When 2H-InAs (ε = +2% along [11$\bar{2}$0], all other strain components zero) is calculated with LDA, the minimum optical phonon frequency ω$_{min}$ at the Γ point (imaginary modes negative) is 39.83 cm^-1.

We ran rVV10 on Al2TeSe [P-6m2] and found that its elastic stiffness c13 is 11.31 GPa, its elastic stiffness c33 is 35.12 GPa, its elastic stiffness c44 is 8.62 GPa and its ν$_{VRH}$ is 0.261.

We ran HSE06 on Ga$_{3}$Ca$_{4}$LiN$_{6}$ [Im$\bar{3}$m] and found that its formation enthalpy is -0.27 eV atom⁻¹.

We ran sX-LDA on Sc2O2S [P-3m1] (+3% biaxial strain in the (0001) plane) and found that its calculated minimum vertical band gap is 3.574 eV.

We ran HSE06 on Cd2HgZnSe3S [Pmm2] (-1.2% biaxial strain in the (001) plane) and found that its calculated minimum vertical band gap is 1.116 eV, its E$_{strained}$ − E$_{unstrained}$ is 1.310 meV per atom and its half-trace of the in-plane stress tensor (compression negative) is -0.665 GPa.

We ran mBEEF on TiTa2CN2 [P3m1] and found that its DOS near E$_{F}$ (about ±0.2 eV) is 0.439 states/eV per atom, its spin polarization near E$_{F}$ is 20.44 % and its largest single-site spin moment (m$_{max}$) is 0.537 Bohr magnetons.

We ran PET-OMAD-S (machine-learned potential) on wurtzite AlN (-2.25% (11$\bar{2}$0) biaxial strain) and found that its average lattice thermal conductivity at 300 K is 341.3 W m⁻¹ K⁻¹, its lattice thermal conductivity κ$_{⊥}$ (normal to c) at 300 K is 344.5 W m⁻¹ K⁻¹, its phonon thermal conductivity along the c-axis at 300 K is 335.0 W m⁻¹ K⁻¹ and its orientation-averaged phonon thermal conductivity at 300 K for isotopically pure material is 341.8 W m⁻¹ K⁻¹. Measurements on unstrained AlN (P63mc) find a thermal conductivity of 170 W/(m K) (packaging material). Measurements on unstrained AlN (wurtzite, P63mc) find a thermal conductivity of 260 W/(m K).

We ran PBEsol on La2AuO2 [I4/mmm] and found that its bulk modulus B$_{0}$ is 71 GPa.

We ran HSE06 on wurtzite BAs [P63mc] and found that its calculated band gap is 1.80 eV. In the lab, BAs (cubic (zinc blende), F-43m) shows a band gap of 1.82 eV (single crystal, 300 K, UV-visible absorption).

We ran r2SCAN on ordered TiPtS$_{3.5}$Te$_{0.5}$ [Cm] and found that its average distance from Ti to its 6 nearest neighbors is 2.472 angstrom.

We ran HSEsol on Cu$_{2}$Ti$_{3}$ [I4/mmm] and found that its calculated band gap is 0.00 eV.

When Lu2RuP [Amm2] is calculated with PBEsol, the DOS near E$_{F}$ (about ±0.2 eV) is 0.500 states/eV per atom, the ⟨v$_{F}$⟩ is 3.591 10⁵ m/s, the G$_{Hill}$ is 51.51 GPa, the modulus of elasticity (Hill average) is 134.4 GPa, the isotropically averaged Drude plasma energy is 3.186 eV and the orientation-averaged ρλ product is 21.26 10⁻¹⁶ Ω m².

We ran optB86b-vdW on TeO$_{3}$ [Pnnm] and found that its mean atomic volume is 12.1 Å³ per atom. Measurements on TeO3 (R-3c) find a volume of 11.27 Å³/atom (diffraction).

We ran LDA on TiBiS2 [P-6m2] and found that its minimum optical phonon frequency ω$_{min}$ at the Γ point (imaginary modes negative) is 44.55 cm^-1.

We ran r2SCAN on Bi$_{2}$CsF$_{7}$ [Cmmm] (pressurized to 5 GPa) (remark: without LO-TO splitting) and found that its maximum zone-center phonon frequency (no LO-TO splitting) is 500 cm^-1.

When CsKAuSb [Ama2] is calculated with r2SCAN-L (remark: doubtful), the direction-averaged hole mass m$_{h}$ (harmonic mean) is 1.330 m_e.

When ordered CdS$_{0.5}$Te$_{0.5}$ [P$\bar{4}$m2] is calculated with HSE06, the calculated band gap is 1.36 eV.

When Al$_{2}$In$_{4}$PSb$_{5}$ [P3m1] (-1.5% (0001) biaxial strain) is calculated with PBEsol (remark: without LO-TO splitting), the maximum zone-center phonon frequency (no LO-TO splitting) is 326 cm^-1.

We ran LDA on PtV$_{6}$Si [Pm$\bar{3}$] and found that its bulk modulus B$_{0}$ is 238 GPa.

We ran RPA@r2SCAN on FeB$_{2}$ [R$\bar{3}$m] and found that its formation enthalpy is -0.04 eV atom⁻¹.

When Pb2SiS4 [Ama2] is calculated with PBEsol (remark: without LO-TO splitting), the maximum zone-center phonon frequency (no LO-TO splitting) is 504 cm^-1.

When ordered Mg$_{0.5}$Zn$_{0.5}$MoN$_{2}$ [P$\bar{3}$m1] is calculated with PET-OMat-S (machine-learned potential) (remark: without LO-TO splitting), the maximum zone-center phonon frequency (no LO-TO splitting) is 733 cm^-1.

We ran PBEsol on GaHgSe [P$\bar{6}$m2] and found that its formation enthalpy is -0.27 eV atom⁻¹.

When ordered Mg$_{0.5}$Zn$_{0.5}$Se [I$\bar{4}$2d] is calculated with r2SCAN, the density ρ is 4.206 g cm⁻³, the mean nearest-neighbour distance is 2.489 angstrom, the cell length a is 5.816 angstrom, the c is 11.56 angstrom and the minimum distance from Zn to any other atom is 2.464 angstrom.